[AM05] HfZrBi (I4/mmm): volume = 23 A^3/atom
[r2SCAN] La3InS (Pm-3m): volume = 33 A^3/atom
[LDA] GaAlAsSb (Pmm2): volume = 25 A^3/atom
[LDA] MnIrTe (F-43m): volume = 19 A^3/atom
[AM05] GaSb (R-3m): volume = 29 A^3/atom
[HSEsol] FeIr4Ge3 (P4/mmm) (remark: doubtful): volume = 14 A^3/atom
[MACE-MPA-0 (machine-learned potential)] HfNi2Si2 (I4/mmm): volume = 14 A^3/atom
[r2SCAN+D3(BJ)-ATM] Ba2AuO2Br (R-3m): volume = 27 A^3/atom
[MACE-MPA-0 (machine-learned potential)] Cd2P2O7 (C2/m): volume = 13 A^3/atom; vs lab value: Cd2P2O7 (P-1): volume = 12.12 Å³/atom (292 K, diffraction)
[PBEsol] AlGaN2 (Pmn2_1): volume = 11 A^3/atom
[MACE-MPA-0 (machine-learned potential)] β-MoB, biaxially strained by +3.6% in the (100) plane: volume = 11 A^3/atom; vs lab value: unstrained MoB (I41/amd): volume = 10.23 Å³/atom (diffraction)
[PET-OMAD-S+D3(BJ) (machine-learned potential)] AgAuCl4 (C2/c), biaxially strained by +2% in the (001) plane: volume = 23 A^3/atom; vs lab value: unstrained AgAuCl4 (C2/c): volume = 24.88 Å³/atom (diffraction)
[r2SCAN] Ga4Al3PAs6 (R3m): volume = 22 A^3/atom
[r2SCAN] Au3In (I4/mmm): volume = 18 A^3/atom; vs lab value: Au3In (Pmmn): volume = 17.98 Å³/atom (diffraction)
[r2SCAN+SOC] ZnInAlSeTe3 (P1): volume = 31 A^3/atom
[PBEsol] CaLa2Zn (P4/mmm), biaxially strained by +0.8% in the (100) plane: volume = 32 A^3/atom
[rMS-RPBEl] Pb2IrRhN2 (Pmmm): volume = 19 A^3/atom
[PBEsol] RbSc2Cl7 (Cmmm), biaxially strained by +3% in the (001) plane: volume = 27 A^3/atom
[PBEsol] GeC (P4_2/mnm): volume = 13 A^3/atom
[AM05] Ru2PtNi (Cmmm), +2.4% biaxial strain in the (100) plane: volume = 13 A^3/atom
[PBEsol] MgAlGaO4 (Imma): volume = 10 A^3/atom
[r2SCAN] PdCuPO (P4/nmm): volume = 15 A^3/atom
[SevenNet-0 (machine-learned potential)] Rb2PdF3Br (Amm2): volume = 24 A^3/atom
[r2SCAN+rVV10] Sc2TiO (Cmmm): volume = 16 A^3/atom
[HSE06] Hf3MoZr2C2N4 (Amm2): volume = 12 A^3/atom
[mBEEF] YZrIr2Al (I-4m2), +1.2% uniaxial strain parallel to [001]: volume = 20 A^3/atom
[PBEsol] KNaNb2O6 (Pm): volume = 13 A^3/atom
[OFR2] NbIr3 (Pm-3m): volume = 15 A^3/atom; vs lab value: volume = 14.75 Å³/atom (diffraction)
[HSE06] Cd3BiClI2 (Pm): volume = 41 A^3/atom
[MACE-MPA-0 (machine-learned potential)] Mg2Si (P4/nmm): volume = 20 A^3/atom; vs lab value: Mg2Si (Fm-3m): volume = 21.22 Å³/atom (diffraction)
[PBEsol] Hf4InSnN2 (P-6m2): volume = 16 A^3/atom
[MS-PBEl] Cs2NaAlH6 (Fm-3m): volume = 17 A^3/atom